Crystal & Space group & System & Method & Remark & Result & observed \\
\hline
monoclinic InAlO3 & C2/m, #12 & (100) facet, 6.4 Å slab & DFT (PBE) & - & ionization potential 6.70 eV & - \\
monoclinic Cu2SnS3 & - & - & r2SCAN meta-GGA & - & unit cell dimension a 6.642 Å; unit cell dimension b 11.50 Å; c-axis length 6.665 Å; conventional unit-cell parameter β 109.7 deg & a = 6.66, b = 11.54, c = 6.66 Å (powder, XRD, on the paper's own axes) \\
wurtzite AlAs & - & (10-10) facet, 13.9 Å slab & DFT (PBEsol) & - & γ_surf 0.71 J m⁻² & - \\
rhombohedral Rb2O & R-3m, #166 & - & HSE06@PBE & - & computed direct gap E_g,dir 1.853 eV & - \\
rhombohedral MoSeTe & R3m, #160 & 2D sheet, layer count 2 & HSE06@PBE & doubtful & ionization potential 4.26 eV & - \\
hexagonal Li2CuP & P63/mmc, #194 & cadmium substitutional on lithium, site fraction 1/16 & DFT (PBEsol) & - & near-Fermi-level density of states (DOS, window half-width ≈ 0.4 eV) 0.099 states/eV per atom & - \\
rock-salt PbSe & Fm-3m & - & DFT (PBEsol) & - & unit cell dimension a 6.098 Å; density 8.384 g/cm3; average nearest-neighbor distance 3.049 Å; minimum atomic pair distance r_min 3.049 Å & a = 6.147 Å (300 K), density = 8.15 g/cm³ (cubic) \\
cubic Sr4Se3S & Pm-3m, #221 & - & r2SCAN+D3(BJ) & - & longitudinal wave speed c_L in a polycrystal 4.594 km/s; shear sound speed (polycrystalline) 2.730 km/s; Debye temperature Θ_D from the average sound velocity 290.9 K & - \\
rhombohedral Ge4SnSiN8 & R3m, #160 & - & r2SCAN meta-GGA & - & hole conductivity effective mass (directional harmonic mean) 0.731 m_e & - \\
trigonal Si8Ge3C3Sn2 & P3m1, #156 & - & r2SCAN meta-GGA & doubtful: the cell and its end members may not have kept one structure & mixing enthalpy with respect to P3m1 Si4Ge3Sn and P3m1 Si4C3Sn 113.6 meV/atom & - \\
Sc2O3 & C2/m & (100) surface, 11.3 Å film & PW91 & - & ionization potential 6.54 eV & - \\
monoclinic Ta2ZrPtSe8 & C2, #5 & - & DFT-LDA & doubtful: it includes the strain energy of another functional's geometry & mixing enthalpy with respect to C2/c TaPtSe4 and C2/c TaZrSe4 41.08 meV/atom & - \\